We ran HISS on a (101) film of LaSc5Zn4 (about 10 Å thick (on the ordered crystal's own axes), with Hf for the outermost Sc) and found that its E_vac − E_F is 3.7 eV.

When CoPtSi (P4/nmm) is calculated with PBEsol+DMFT, the largest lasting magnetic moment of any d shell in the paramagnetic regime is 0.235 μ_B, the max. instantaneous d moment is 1.360 μ_B and the effective mass enhancement is 1.387.

In experiments on bulk KBiSe2 (alloy, Fm-3m), the band gap is 0.84 eV (diffuse reflectance). We ran GW (G₀W₀@r²SCAN) on the KBiSe2 (11-20) surface (No. 160) (6.3 Å film) and found that its calculated E_g (direct) is 2.812 eV.

When a sheet of MnS2 (R-3m) (2 layers) is calculated with r²SCAN+rVV10, the electron affinity χ is 5.5 eV.

We ran hybrid DFT (HSE06) on a neutral B interstitial in Ti5Mo3 (Pmm2) (32-atom cell, Mo-rich) (remark: doubtful: it includes the strain energy of another functional's geometry) and found that its defect formation enthalpy ΔH_f is -0.4 eV.

We ran r²SCAN-L on Re substituting for V in A15 V3Ge (Pm-3n) (1 in 24) and found that its DOS near E_F (about ±0.4 eV) is 1.166 states/eV per atom.

When HNiOF (No. 160) is calculated with MGGAC, the largest local spin magnetic moment μ_spin is 1.744 μ_B.

When the (110) surface of HfTi3Si4 (Pmc21) (8.3 Å film) is calculated with DFT (r2SCAN), the DOS near E_F (about ±0.2 eV) is 0.657 states/eV per atom.

When Ta5Ti3Si8 (Cm) is calculated with hybrid DFT (HSE06), the atomic volume is 15 Å³ per atom.

We ran DFT (PBEsol) on LaZnGa3 (I-4m2) (remark: doubtful: it relaxed to a cell whose proportions differ from the given one's by over 8%) and found that its DOS near E_F (about ±0.4 eV) is 0.302 states/eV per atom.

When the CaYAuAg (1 1 0) surface (No. 216) (5.0 Å film) is calculated with vdW-DF-C09, the E_vac − E_F is 2.3 eV.

We ran DFT (r2SCAN) on a substitutional Ti impurity at the In site in InAl4BAs6 (No. 156) (1 in 4) (remark: doubtful: the moment doesn't fit the electron count, so bands are partly filled on this k-mesh) and found that its net μ_spin per cell is 0.778 μ_B and its largest local spin magnetic moment μ_spin is 0.636 μ_B.

When a (110) slab of Zr2FeIn (about 9 Å thick (on the ordered crystal's own axes), with Ga for the outermost In) is calculated with DFT (r2SCAN), the DOS near E_F (about ±0.2 eV) is 0.589 states/eV per atom.

When a (110) slab of LaIn (about 14 Å thick, with Cd for the outermost In) is calculated with hybrid DFT (HSE06), the DOS near E_F (about ±0.2 eV) is 0.706 states/eV per atom.

When InGaAl2B2As6 (Pm) is calculated with hybrid DFT (HSE06), the E_form is -0.2 eV per atom.

We ran DFT (r2SCAN) on a substitutional B impurity at the O site in anti-CdI2-type dititanium oxide (No. 164) (1 in 9) and found that its energy of substitution is 4.8 eV.

When the Mg13Mn (0 1 0) surface (No. 12) (8.7 Å film) is calculated with PBEsol+DMFT (remark: not the ground state), the largest lasting magnetic moment of any d shell in the paramagnetic regime is 3.357 μ_B and the max. instantaneous d moment is 3.470 μ_B.

When the LiCdInSe3 (0 1 0) surface (No. 8) (8.4 Å film) is calculated with DFT (PBEsol), the electron affinity χ is 4.1 eV.

We ran hybrid DFT (HSE06) on an atomically thin sheet of NiV2F12 (No. 2) (1 layer) (remark: doubtful: it includes the strain energy of another functional's geometry) and found that its E_form is -2.7 eV per atom.

When a substitutional Se impurity at the Cl site (site 3 of 3) in Zn2Cl3Br (No. 25) (1 in 12) is calculated with HSE06+D3, the lattice constant a is 3.719 angstrom, the unit cell dimension b is 3.808 angstrom, the c-axis length is 11.27 angstrom, the avg. dopant–NN distance (2 neighbors) is 2.414 angstrom and the lattice volume change on a per-atom basis is 1.187 %.

We ran DFT (r2SCAN) on the Zr4Ag (1 1 0) surface (No. 87) (15.1 Å film) and found that its calculated band gap is 0.0 eV.

When Hg2Al5In3Sb8Te2 (No. 6) is calculated with hybrid DFT (HSE06) (remark: doubtful: it includes the strain energy of another functional's geometry), the mixing enthalpy with respect to R3m HgIn4Sb4Te and R3m HgAl4Sb4Te is 4.831 meV/atom.

We ran vdW-DF2 on a substitutional Pd impurity at the Au site in LaAu2Ge2 (No. 139) (1 in 10) and found that its DOS near E_F (about ±0.4 eV) is 0.337 states/eV per atom.

We ran hybrid DFT (HSE06) on Ti substituting for Y in YIrGa (Pnma) (1 in 8) and found that its DOS near E_F (about ±0.4 eV) is 0.420 states/eV per atom.